Simulation summary

Formula, Symmetry, Case, experiment, Functional, Remark, Result
monoclinic ordered In₀.₂₅Al₀.₇₅N, #8, uniaxial strain ε = +3% along [010], -, PET-MAD-S 1.6 (machine-learned potential), -, volume 11.8 Å³/atom
hexagonal Ni₃Sb, #194, +1.5% (0001) biaxial strain, unstrained Ni3Sb (Pmmn): volume 13.02 Å³/atom (diffraction), PET-OMAD-S (machine-learned potential), -, volume 12.6 Å³/atom
LaLuAl2O6, R32, -, -, revTPSS, -, mean electron mass 1.54 m_e
rhombohedral ordered In₀.₆Al₀.₄As, #160, -1% (0001) biaxial strain, -, GFN1-xTB (tight binding), -, "energy relative to the unstrained cell 1.135 meV/atom; mean in-plane stress, positive in tension -0.783 GPa"
orthorhombic GeNbCSn, #25, -, -, PET-OMat-S (machine-learned potential), doubtful: it relaxed to a cell whose proportions differ from the given one's by over 8%, shear modulus (Hill average) 14.04 GPa; Young's modulus (Hill average) 39.76 GPa
rhombohedral KLaSTe, #160, -, -, PBE, -, energy of formation -1.68 eV/atom
monoclinic ZrTi₅N₆, #12, -2% (001) biaxial strain, -, r2SCAN, -, lattice constant a 5.170 Å; lattice constant b 8.959 Å; lattice constant c 5.332 Å; density 5.893 g/cm³; mean distance to the nearest neighbour 2.092 Å; shortest distance from N to its first shell of neighbours 2.066 Å
SnGeSi, Pmm2, +1.5% uniaxial strain along [001], -, RPBE, -, density of states within about 0.4 eV of the Fermi level 0.096 states/eV per atom
1T-SnSe2, P-3m1, -, -, CHGNet 0.3.0+D3(BJ) (machine-learned potential), -, lowest optical phonon at the zone centre (negative if imaginary) 81.68 cm⁻¹
fcc lithium, -, -, Li (Im-3m): bulk modulus 11.6 GPa (isothermal), r2SCAN, -, bulk modulus 13 GPa
monoclinic Ga₃AlAs₃Sb, #8, "+1.6% [001] uniaxial strain, lateral dimensions fixed", -, HSE06@PBE, -, calculated smallest direct gap 0.893 eV
hexagonal SrAu₂, #191, "(0001) plane strained biaxially by -1.5%, remaining dimensions unchanged", -, PBE, -, "density of states within about 0.2 eV of the Fermi level 0.328 states/eV per atom; mean Fermi velocity 8.011 10⁵ m/s; energy relative to the unstrained cell 7.089 meV/atom; mean in-plane stress, positive in tension -2.907 GPa"
cubic ScNbFe₄, #216, -, -, SevenNet-0 (machine-learned potential), -, energy of formation -0.28 eV/atom
monoclinic WAs₂O₇, #14, -, -, PBE, -, hole mass (harmonic mean over directions) 2.046 m_e
LaPb3, Pm-3m, on the lattice of LaIn3, -, PBE, doubtful, density of states within about 0.2 eV of the Fermi level 0.595 states/eV per atom; mean Fermi velocity 5.543 10⁵ m/s
ZnTe, F-43m, -1.5% biaxial strain in the (001) plane, -, PBE, -, lowest optical phonon at the zone centre (negative if imaginary) 176.3 cm⁻¹
tetragonal SiGe₂C, #115, uniaxial strain ε = +0.5% along [100], -, PET-MAD-S 1.6 (machine-learned potential), without LO-TO splitting, top optical phonon 584 cm-1
Ti4CoAlN2, P-6m2, +1.5% uniaxial strain along [0001], -, r2SCAN, -, lattice constant a 2.942 Å; lattice constant c 13.25 Å; density 5.105 g/cm³; mean distance to the nearest neighbour 2.239 Å; shortest distance from Ti to its first shell of neighbours 2.077 Å; longest distance from Ti to its first shell of neighbours 2.096 Å
LuSnPBr, R3m, -0.75% uniaxial strain along [0001], -, rVV10, -, mean transverse strain 0.136 %
SrFe3NiB, P6/mmm, -, -, PBE, -, largest spin moment on one atom 2.190 μB
tetragonal InGa₂Al₂As₅, #119, +2% (001) biaxial strain, -, PBEsol, -, volume 24.3 Å³/atom
tetragonal BaSrTi₂O₆ (BST50), #123, +0.75% (001) biaxial strain, -, LDA, -, strain normal to the (001) plane -0.464 %
AlNbO4, Pmma, -, -, PBE, -, volume 13.4 Å³/atom
GaN (gallium nitride), -, "(11-20) plane strained biaxially by +2.4%, remaining dimensions unchanged", "unstrained GaN (2H, P63mc): band gap 3.39 eV (300 K)", GLLB-SC, -, calculated band gap 2.33 eV
SnSSe, -, "2D form, ε_biax = +3% in plane", -, LDA, doubtful, electron affinity 5.70 eV
tetragonal Au₄VO₄, #121, -, -, PET-OMat-S (machine-learned potential), -, shear modulus (Hill average) 21.58 GPa; Young's modulus (Hill average) 60.09 GPa; Poisson's ratio (Hill average) 0.392; longitudinal speed of sound in a polycrystal 3.399 km/s; transverse speed of sound in a polycrystal 1.431 km/s; elastic Debye temperature 192.0 K
Sc5BN6, R32, -, -, r2SCAN+rVV10, -, volume 12.4 Å³/atom
LaHO2, P21/m, -, -, PBEsol, -, hole mass (harmonic mean over directions) 2.914 m_e
tetragonal Ti₃NbCo₈, #115, -, -, PBEsol, -, density of states within about 0.4 eV of the Fermi level 1.421 states/eV per atom
LiBiO3, R-3c, -, -, MACE-MPA-0+D3(BJ) (machine-learned potential), -, volume 12.2 Å³/atom
rock-salt CrN, Fm-3m, -, "Young's modulus 400 GPa (298 K); CrN (Fm-3m): C11 540 GPa (film, X-ray diffraction strain analysis of a polycrystalline coating), Poisson's ratio 0.22 (film)", MACE-MPA-0 (machine-learned potential), not the ground state, shear modulus (Hill average) 37.51 GPa; Young's modulus (Hill average) 103.6 GPa; elastic constant C11 319.9 GPa; elastic constant C12 58.06 GPa; elastic constant C44 10.37 GPa; Poisson's ratio (Hill average) 0.381
rhombohedral YAlO₃ (yttrium orthoaluminate), #148, under an applied pressure of 4 GPa, -, PBEsol, -, calculated smallest direct gap 4.847 eV